Sc₂AsSe (R3̄m) by DFT (PBEsol) => elastic Debye temperature 407.2 K
InZnPd₂ (Fm3̄m), (110) slab, thickness t = 11.1 Å by r2SCAN-L => work function 4.50 eV
KHI₂ (I4/mcm), (100) slab, thickness t = 11.8 Å by HSE12s => calculated smallest direct gap 4.789 eV
FeIr3 (P4/mmm), W substituting for Fe, 1 in 8 by SevenNet-0 (machine-learned potential) => substitution energy -0.81 eV
TiMo8 (I4/mmm), neutral Mo vacancy (next to 6 Mo and 2 Ti), 27-atom cell, Ti-rich by GAM (remark: doubtful: it includes the strain energy of another functional's geometry) => formation energy 5.13 eV
BiY₄La₄Sb₃ (I4mm) by r2SCAN+D3(BJ)+SOC => formation energy -1.01 eV per atom
W₂ZnLa₂Ba₂O₁₂ (R3̄) by DFT (r2SCAN) => calculated widest gap near the Fermi level 3.654 eV, calculated gap between filled and empty levels 3.654 eV; vs measured: band gap 3.75 eV (powder, diffuse reflectance)
VMoWSe₆, neutral Se vacancy (Vac(Se)) (next to 1 V and 2 W) in a sheet, relative to the pure elements, supercell of 27 atoms by BEEF-vdW (remark: doubtful: it includes the strain energy of another functional's geometry) => formation energy 2.61 eV